Simulation summary

ordered Sc₀.₅Al₀.₅N (space group P3m1) by r2SCAN+rVV10 => mean atomic volume 11 Å^3/atom
Na₂CuBN₂ (space group I4/mmm) by HSE => mean atomic volume 14 Å^3/atom
AgO (silver(II) oxide) (space group I4₁/acd) by r²SCAN => mean atomic volume 13 Å^3/atom [experimental value: AgO (C2/c): volume 13.33 Å³/atom (diffraction)]
Tl₂TeO₃ (thallium tellurite) (space group P3̄m1) by r²SCAN => mean atomic volume 24 Å^3/atom [experimental value: Tl2TeO3 (Pban): volume 20.17 Å³/atom (298 K, diffraction)]
ZrRe₂H₄ (space group I4₁/a) by r²SCAN => mean atomic volume 9 Å^3/atom
LaIr2B2C (space group I4/mmm) by r²SCAN => mean atomic volume 13 Å^3/atom
TlLaBrCl₃ (space group Pmc2₁) by r2SCAN+rVV10 => mean atomic volume 28 Å^3/atom
Tl₂Mo₂O₇ (space group C2/c) by r2SCAN+rVV10 => mean atomic volume 18 Å^3/atom
Li₄Al₂Si (space group R3̄m) by r²SCAN => mean atomic volume 15 Å^3/atom
MgSc₂F₈ (space group Amm2) by r²SCAN => mean atomic volume 15 Å^3/atom
RbBiCl₂F₂ (space group Cmcm) by r2SCAN+rVV10 => mean atomic volume 23 Å^3/atom
beta-molybdenum digermanide by GGA-PBEsol => mean atomic volume 15 Å^3/atom [experimental value: MoGe2 (Pnma): volume 15.65 Å³/atom (diffraction)]